GGA-PBEsol predicts that B2AlSb3 (space group I-4m2, #119) has a ρ of 5.353 g/cc, an average nearest-neighbor distance of 2.364 Å, a lattice parameter a of 3.888 Å, a unit cell dimension c of 16.99 Å and an avg. NN distance at the B site (4 neighbors) of 2.318 Å. GGA-PBEsol predicts that ordered Hg0.5Zn0.5Te (space group R3m, #160) has a ρ of 6.938 g/cc, an average nearest-neighbor distance of 2.681 Å, a lattice parameter a of 4.447 Å, a unit cell dimension c of 21.85 Å and an avg. NN distance at the Hg site (4 neighbors) of 2.788 Å. When CuAl (body-centered orthorhombic) is measured, the density is 5.13 g/cm³. GGA-PBEsol predicts that CuAl (space group P-6m2, #187) has a ρ of 5.679 g/cc, an average nearest-neighbor distance of 2.565 Å, a lattice parameter a of 2.756 Å, a unit cell dimension c of 4.023 Å and an avg. NN distance at the Cu site (12 neighbors) of 2.661 Å. Measurements on B6O (R-3m) find a density of 2.601 g/cm³ and a = 5.367, c = 12.325 Å. GGA-PBEsol predicts that alpha-B6O has a ρ of 2.631 g/cc, an average nearest-neighbor distance of 1.575 Å, a lattice parameter a of 5.371 Å, a unit cell dimension c of 12.26 Å and an avg. NN distance at the O site (3 neighbors) of 1.487 Å. GGA-PBEsol gives ordered Sc0.5Al0.5N (space group P3m1, #156) a ρ of 3.383 g/cc, an average nearest-neighbor distance of 1.940 Å, a lattice parameter a of 3.327 Å, a unit cell dimension c of 5.118 Å and an avg. NN distance at the Al site (4 neighbors) of 1.955 Å. GGA-PBEsol predicts that Nb2Fe2SbAs (space group P-4m2) has a ρ of 8.558 g/cc, an average nearest-neighbor distance of 2.488 Å, an average nearest-neighbor distance around Sb (CN = 4) of 2.525 Å and an average nearest-neighbor distance around As (CN = 4) of 2.470 Å. In experiments on unstrained Na2Te (Fm-3m), the density is 2.9 g/cm³. GGA-PBEsol gives antifluorite Na2Te ((001) plane strained biaxially by -2.4%) a ρ of 3.133 g/cc, an average nearest-neighbor distance of 3.104 Å, a minimum distance from Te to its nearest neighbors of 3.104 Å, a d_max from Te to its first coordination shell of 3.104 Å and a perpendicular strain ε⊥ along the (001) normal of 1.921 %. GGA-PBEsol gives NiCu2Hg (space group P4/mmm, #123) a ρ of 12.15 g/cc, an average nearest-neighbor distance of 2.632 Å, a lattice parameter a of 3.722 Å, a unit cell dimension c of 3.810 Å and an avg. NN distance at the Hg site (12 neighbors) of 2.653 Å. GGA-PBEsol predicts that SnIn2 (space group Fm-3m) has a ρ of 6.431 g/cc, an average nearest-neighbor distance of 3.080 Å, a lattice parameter a of 7.112 Å and an avg. NN distance at the Sn site (8 neighbors) of 3.080 Å. GGA-PBEsol predicts that NbTaMo (space group I4mm, #107) has a ρ of 12.24 g/cc, an average nearest-neighbor distance of 2.754 Å, a lattice parameter a of 3.208 Å, a unit cell dimension c of 9.748 Å and an avg. NN distance at the Ta site (8 neighbors) of 2.811 Å. In experiments on unstrained SrTe (rock-salt, Fm-3m), the density is 4.83 g/cm³. GGA-PBEsol gives B1 SrTe (uniaxial strain ∥ [001]: -2%) a ρ of 5.019 g/cc, an average nearest-neighbor distance of 3.241 Å, a minimum distance from Sr to its nearest neighbors of 3.241 Å, a d_max from Sr to its first coordination shell of 3.314 Å and a mean transverse normal strain of 0.217 %. GGA-PBEsol gives BAl2N3 (space group P-3m1) a ρ of 4.050 g/cc, an average nearest-neighbor distance of 1.918 Å, a lattice parameter a of 2.744 Å, a unit cell dimension c of 6.717 Å and an avg. NN distance at the B site (6 neighbors) of 1.862 Å. Experimentally, ZrNi2In (Fm-3m) has a = 6.288 Å. GGA-PBEsol predicts that full-Heusler ZrNi2In has a ρ of 8.878 g/cc, an average nearest-neighbor distance of 2.698 Å, a lattice parameter a of 6.231 Å and an avg. NN distance at the In site (8 neighbors) of 2.698 Å. r2SCAN meta-GGA predicts that RuIrGeV (space group P4mm) has a ρ of 12.62 g/cc, an average nearest-neighbor distance of 2.589 Å, a lattice parameter a of 2.858 Å, a unit cell dimension c of 6.711 Å and an avg. NN distance at the V site (8 neighbors) of 2.673 Å. GGA-PBEsol gives ordered Zn0.75Hg0.25Te (space group P-43m, #215) a ρ of 6.383 g/cc, an average nearest-neighbor distance of 2.659 Å, a lattice parameter a of 6.180 Å, an average nearest-neighbor distance around Zn (CN = 4) of 2.640 Å and an average nearest-neighbor distance around Hg (CN = 4) of 2.789 Å. GGA-PBEsol gives Al3BN4 (space group P63mc) a ρ of 3.322 g/cc, an average nearest-neighbor distance of 1.700 Å, a lattice parameter a of 5.969 Å, a unit cell dimension c of 4.789 Å, an average nearest-neighbor distance around Al (CN = 4) of 1.887 Å and an average nearest-neighbor distance around B (CN = 4) of 1.627 Å. r2SCAN meta-GGA predicts that Cs2AgYBr6 (space group Fm-3m, #225) has a ρ of 4.386 g/cc, an average nearest-neighbor distance of 3.029 Å, a lattice parameter a of 11.26 Å and an avg. NN distance at the Y site (6 neighbors) of 2.783 Å. Experiment gives K2NaRhF6 (Fm-3m) a density of 3.57 g/cm³ (elpasolite, powder) and a = 8.362 Å (elpasolite, powder). GGA-PBEsol gives K2NaRhF6 (space group Fm-3m, #225) a ρ of 3.635 g/cc, an average nearest-neighbor distance of 2.191 Å, a lattice parameter a of 8.346 Å and an avg. NN distance at the Rh site (6 neighbors) of 1.973 Å. Experimentally, unstrained Ir (native iridium, Fm-3m) has a density of 22.65 g/cm³. GGA-PBEsol gives fcc Ir (space group Fm-3m, #225) ((001) plane strained biaxially by -1.5%) a ρ of 23.13 g/cc, an average nearest-neighbor distance of 2.668 Å, a minimum distance from Ir to its nearest neighbors of 2.668 Å, a d_max from Ir to its first coordination shell of 2.705 Å and a perpendicular strain ε⊥ along the (001) normal of 1.241 %. GGA-PBEsol predicts that Cu3Au-type Ag3Au has a ρ of 12.97 g/cc, an average nearest-neighbor distance of 2.867 Å, a lattice parameter a of 4.055 Å, an average nearest-neighbor distance around Au (CN = 12) of 2.867 Å and an average nearest-neighbor distance around Ag (CN = 12) of 2.867 Å. Experiment gives LaS (Fm-3m) a density of 5.75 g/cm³ (cubic) and a = 5.852 Å (fcc). GGA-PBEsol predicts that rock-salt LaS (space group Fm-3m, #225) has a ρ of 5.802 g/cc, an average nearest-neighbor distance of 2.903 Å, a lattice parameter a of 5.806 Å and an avg. NN distance at the S site (6 neighbors) of 2.903 Å. GGA-PBEsol gives Cs2KLa3S6 (space group C2/m) a ρ of 4.125 g/cc, an average nearest-neighbor distance of 3.011 Å, a lattice parameter a of 7.408 Å, a length of lattice vector b of 12.83 Å, a unit cell dimension c of 8.125 Å and a β (conventional cell) of 107.7 deg. Experiment gives ScAuGe (P63mc) a = 4.308 Å (Guinier powder X-ray diffraction). GGA-PBEsol predicts that ScAuGe (space group P6_3mc, #186) has a ρ of 9.567 g/cc, an average nearest-neighbor distance of 2.659 Å, a lattice parameter a of 4.310 Å, a unit cell dimension c of 6.787 Å and an avg. NN distance at the Sc site (14 neighbors) of 3.077 Å. When Pt7Li (Fm-3m) is measured, a = 7.725 Å (diffraction). GGA-PBEsol gives Pt7Li (space group Fm-3m, #225) a ρ of 19.57 g/cc, an average nearest-neighbor distance of 2.741 Å, a lattice parameter a of 7.752 Å and an avg. NN distance at the Li site (12 neighbors) of 2.741 Å. GGA-PBEsol gives In3N2P (space group P3m1, #156) a ρ of 6.062 g/cc, an average nearest-neighbor distance of 2.219 Å, a lattice parameter a of 3.701 Å, a unit cell dimension c of 9.319 Å and an average In-site bond length (first coordination sphere) of 2.211 Å. As measured, unstrained CsAu (CsCl type, Pm-3m) has a density of 7.065 g/cm³. GGA-PBEsol gives CsAu (space group Pm-3m, #221) ((110) plane strained biaxially by +1.6%) a ρ of 7.495 g/cc, an average nearest-neighbor distance of 3.590 Å, a minimum distance from Au to its nearest neighbors of 3.590 Å, a d_max from Au to its first coordination shell of 3.652 Å and a perpendicular strain ε⊥ along the (110) normal of -0.991 %. GGA-PBEsol predicts that BSb (space group F-43m) has a ρ of 6.171 g/cc, an average nearest-neighbor distance of 2.263 Å, a lattice parameter a of 5.226 Å and an avg. NN distance at the Sb site (4 neighbors) of 2.263 Å. Experiment gives CdTe (sphalerite, F-43m) a density of 5.8569 g/cm³ (298 K, X-ray density). GGA-PBEsol gives rock-salt CdTe (space group Fm-3m, #225) a ρ of 7.363 g/cc, an average nearest-neighbor distance of 3.002 Å, a lattice parameter a of 6.005 Å and a shortest Cd–X distance (X any atom) of 3.002 Å. In experiments on CdS (F-43m), the density is 4.82 g/cm³ (cubic) and a = 5.825 Å (cubic, 300 K). GGA-PBEsol predicts that zinc-blende CdS has a ρ of 4.831 g/cc, an average nearest-neighbor distance of 2.527 Å, a lattice parameter a of 5.835 Å and a shortest Cd–X distance (X any atom) of 2.527 Å. GGA-PBEsol gives BaAlSi (space group P-6m2, #187) a ρ of 3.966 g/cc, an average nearest-neighbor distance of 2.830 Å, a lattice parameter a of 4.286 Å, a unit cell dimension c of 5.063 Å and an avg. NN distance at the Ba site (12 neighbors) of 3.540 Å. Experimentally, unstrained ZnS (sphalerite, F-43m) has a density of 4 g/cm³ (natural, 1.18 wt% Fe). GGA-PBEsol predicts that sphalerite (ZnS) ((001) plane strained biaxially by +2%) has a ρ of 4.145 g/cc, an average nearest-neighbor distance of 2.333 Å, a minimum distance from Zn to its nearest neighbors of 2.333 Å, a d_max from Zn to its first coordination shell of 2.333 Å and a perpendicular strain ε⊥ along the (001) normal of -2.471 %. GGA-PBEsol gives HfNbSi (space group P3m1) a ρ of 8.956 g/cc, an average nearest-neighbor distance of 2.557 Å, a lattice parameter a of 3.385 Å, a unit cell dimension c of 5.596 Å and an avg. NN distance at the Nb site (3 neighbors) of 2.507 Å.